Calculated properties

Compound	Symmetry	Case	experiment	Method	Result
M'-YTaO4	P2/c	started as P2/c	a = 5.295, b = 5.46, c = 5.108 Å (M' monoclinic, 300 K, P2/a setting, powder XRD, on the paper's own axes); YTaO4 (M' monoclinic, P2/c): density 7.55 g/cm³ (lightly doped phosphor)	PBEsol	lattice constant a 5.100 Å; lattice constant b 5.412 Å; lattice constant c 5.281 Å; density 7.660 g/cm³; mean distance to the nearest neighbour 1.977 Å; β of the conventional cell 96.72 °
ordered Hf0.5Ti0.5B	#26	ε_biax = -1.5% in the (001) plane	-	PBEsol	lattice constant a 3.075 Å; lattice constant b 4.666 Å; lattice constant c 6.332 Å; density 9.065 g/cm³; mean distance to the nearest neighbour 2.103 Å; shortest distance from Hf to its first shell of neighbours 2.436 Å
ordered W0.75Mo0.25S0.5Te1.5	#6	uniaxially strained by -1.2% along [100]	-	r2SCAN+D3(BJ)	lattice constant a 6.181 Å; lattice constant b 3.400 Å; lattice constant c 13.82 Å; density 8.446 g/cm³; mean distance to the nearest neighbour 2.585 Å; shortest distance from W to its first shell of neighbours 2.393 Å
SnTiS4	-	atomically thin sheet	-	PBE	lattice constant a 3.549 Å; lattice constant b 6.300 Å; mean distance to the nearest neighbour 2.485 Å; height between the outermost atoms 2.905 Å
ordered Mg0.5Cd0.25Zn0.25O	#12	ε_biax = +2% in the (100) plane	-	PBEsol	lattice constant a 10.56 Å; lattice constant b 6.329 Å; lattice constant c 7.726 Å; density 5.602 g/cm³; mean distance to the nearest neighbour 2.149 Å; shortest distance from Mg to its first shell of neighbours 2.166 Å
ZrSi3C2Ge2	R3m	-	-	PBEsol	lattice constant a 3.068 Å; lattice constant c 43.74 Å; density 4.817 g/cm³; mean distance to the nearest neighbour 2.144 Å
ordered Ba0.5Sr0.5TiO3	#123	ordered P4/mmm structure with 33% unlike-atom pairs	-	PBEsol	lattice constant a 3.931 Å; lattice constant c 7.856 Å; density 5.701 g/cm³; mean distance to the nearest neighbour 2.116 Å
H2CoO2	#164	ε_biax = +1.6% in the (0001) plane	unstrained H2CoO2 (CdI2 type (C6), P-3m1): a = 3.2, c = 4.66 Å; unstrained H2CoO2 (β, C6 type, P-3m1): density 3.81 g/cm³	r2SCAN+rVV10	lattice constant a 3.170 Å; lattice constant c 4.451 Å; density 3.985 g/cm³; mean distance to the nearest neighbour 1.195 Å; shortest distance from O to its first shell of neighbours 0.969 Å; longest distance from O to its first shell of neighbours 0.969 Å
ordered Zr0.5Ti0.5O2	#8	uniaxially strained by +0.8% along [010]	unstrained Zr0.5Ti0.5O2 (orthorhombic, Pbcn): density 5.15 g/cm³ (theoretical density from unit cell)	PBEsol	lattice constant a 12.76 Å; lattice constant b 3.896 Å; lattice constant c 6.759 Å; density 4.196 g/cm³; mean distance to the nearest neighbour 1.914 Å; shortest distance from O to its first shell of neighbours 1.741 Å
In4BP5	#8	ε_biax = +1% in the (001) plane	-	r2SCAN	lattice constant a 13.25 Å; lattice constant b 3.999 Å; lattice constant c 9.768 Å; density 4.581 g/cm³; mean distance to the nearest neighbour 2.337 Å; shortest distance from In to its first shell of neighbours 2.521 Å
gamma-pentaniobium trisilicide	-	-	a = 7.54, c = 5.249 Å (D8_8), density 7.05 g/cm³ (hexagonal, stabilized by carbon, nitrogen and boron)	PBE	lattice constant a 7.565 Å; lattice constant c 5.273 Å; density 6.975 g/cm³; mean distance to the nearest neighbour 2.614 Å
Cu3AgO2	#166	16 GPa	-	PBEsol	lattice constant a 5.262 Å; density 7.569 g/cm³; mean distance to the nearest neighbour 1.843 Å; shortest distance from Ag to its first shell of neighbours 2.058 Å; longest distance from Ag to its first shell of neighbours 2.058 Å; change in volume -12.25 %
K2NiF4-type distrontium stannate	#139	ε_biax = -0.8% in the (110) plane	unstrained Sr2SnO4 (K2MgF4 type, I4/mmm): a = 4.037, c = 12.53 Å	r2SCAN	lattice constant a 4.059 Å; lattice constant c 12.55 Å; density 5.746 g/cm³; mean distance to the nearest neighbour 2.140 Å; shortest distance from Sn to its first shell of neighbours 2.030 Å; longest distance from Sn to its first shell of neighbours 2.056 Å
SrAgAs	P63/mmc	-1.2% uniaxial strain along [1-100]	unstrained SrAgAs (P63/mmc): a = 4.528, c = 8.294 Å (powder XRD)	LDA	lattice constant a 4.404 Å; lattice constant c 8.197 Å; density 6.469 g/cm³; mean distance to the nearest neighbour 2.781 Å; shortest distance from As to its first shell of neighbours 2.547 Å; longest distance from As to its first shell of neighbours 2.557 Å
Pb6Ni4Tb	#121	-	-	PBE	lattice constant a 6.937 Å; lattice constant c 10.05 Å
ordered Mg0.375Cd0.375Zn0.25O	#25	ε_biax = -1.5% in the (001) plane	-	r2SCAN	lattice constant a 3.057 Å; lattice constant b 8.747 Å; lattice constant c 6.425 Å; density 6.465 g/cm³; mean distance to the nearest neighbour 2.110 Å; shortest distance from Mg to its first shell of neighbours 2.067 Å